Computed values

tetragonal NiFeEr2C2 (#131); DFT (r2SCAN); modulus of rigidity: 69 GPa; E: 178 GPa
triclinic MoCu2O5 (#2); r²SCAN+U; modulus of rigidity: 36 GPa; E: 91 GPa
CrVO4-type AlPO4; DFT (r2SCAN); modulus of rigidity: 81 GPa; E: 186 GPa; vs observed: AlPO4 (berlinite, P3121): shear modulus = 33 GPa (298 K, isotropic average, constant electric field)
cubic MnMgSc4 (#216); DFT (r2SCAN); modulus of rigidity: 22 GPa; E: 57 GPa
cubic RhSbSe (#198); r²SCAN+rVV10; modulus of rigidity: 77 GPa; E: 193 GPa
Ca4ZrSi4O14·5H2O (P1); r²SCAN+rVV10; modulus of rigidity: 46 GPa; E: 117 GPa
cubic NbMgAcBaO6 (#216); DFT (r2SCAN); modulus of rigidity: 91.4 GPa; E: 228 GPa
cubic NiCo2Fe (#225); DFT (r2SCAN); modulus of rigidity: 86 GPa; E: 225 GPa
monoclinic AlMn4F15 (#15); r²SCAN+U; modulus of rigidity: 28 GPa; E: 65 GPa
hexagonal PbSr3O (#194); DFT (r2SCAN); modulus of rigidity: 25 GPa; E: 60 GPa
tetragonal In3Mn2Ti5 (#123); DFT (r2SCAN); modulus of rigidity: 48 GPa; E: 124 GPa
rhombohedral HfLi2TeO6 (#146); r²SCAN+rVV10; modulus of rigidity: 34 GPa; E: 90 GPa
monoclinic VFeSiO5 (#15); r²SCAN+U; modulus of rigidity: 81 GPa; E: 215 GPa
orthorhombic LaAsTe (#62); r²SCAN+rVV10; modulus of rigidity: 39 GPa; E: 97 GPa
monoclinic CoVB8 (#14); DFT (r2SCAN); modulus of rigidity: 205 GPa; E: 486 GPa
cubic Be13Si3B6C2 (#217); DFT (r2SCAN); modulus of rigidity: 200 GPa; E: 433 GPa
orthorhombic GaPt4Fe7 (#47); DFT (r2SCAN); modulus of rigidity: 46 GPa; E: 129 GPa
tetragonal Pa2ScYO8 (#123); DFT (r2SCAN); modulus of rigidity: 88 GPa; E: 232 GPa
ScF3 (Pnma); DFT (r2SCAN); modulus of rigidity: 56 GPa; E: 140 GPa
monoclinic Fe5MgAs6 (#11); DFT (r2SCAN); modulus of rigidity: 50 GPa; E: 120 GPa
Li2Mn2GeO5 (P21); DFT (r2SCAN); modulus of rigidity: 34 GPa; E: 90 GPa
Fe3GaO6 (Cm); r²SCAN+U; modulus of rigidity: 66 GPa; E: 176 GPa
MAB phase Mn2AlB2 (Cmmm); DFT (r2SCAN); modulus of rigidity: 140 GPa; E: 313 GPa; vs observed: shear modulus = 102 GPa (with 9 to 12 vol% of impurity phases, at 300 K, by resonant ultrasound spectroscopy, on a polycrystal), Young's modulus = 243 GPa (with 9 to 12 vol% of impurity phases, at 300 K, by resonant ultrasound spectroscopy, on a polycrystal)
tetragonal FeCaN (#131); DFT (PBEsol); modulus of rigidity: 64 GPa; E: 158 GPa
Zr2FeRh (Fm-3m); DFT (r2SCAN); modulus of rigidity: 54 GPa; E: 143 GPa
monoclinic B2N2Se (#4); DFT (r2SCAN); modulus of rigidity: 50 GPa; E: 123 GPa
triclinic MoW2MgN6 (#1); DFT (r2SCAN); modulus of rigidity: 91 GPa; E: 236 GPa
cubic PtLi2H6 (#225); DFT (r2SCAN); modulus of rigidity: 25 GPa; E: 61 GPa
orthorhombic VTi2O6 (#46); r²SCAN+U; modulus of rigidity: 62 GPa; E: 166 GPa
monoclinic FeMnCu2Y4O10 (#6); r²SCAN+U; modulus of rigidity: 45 GPa; E: 121 GPa
tetragonal Sm2La2Ca7O9 (#139); DFT (r2SCAN); modulus of rigidity: 64 GPa; E: 155 GPa
CuFeS2 (I-42d); DFT (r2SCAN); modulus of rigidity: 27 GPa; E: 73 GPa; vs observed: shear modulus = 26.94 GPa (tetragonal chalcopyrite, ceramic, 300 K, derived from ultrasonic sound velocities), Young's modulus = 69.9 GPa (tetragonal chalcopyrite, ceramic, 300 K, derived from ultrasonic sound velocities)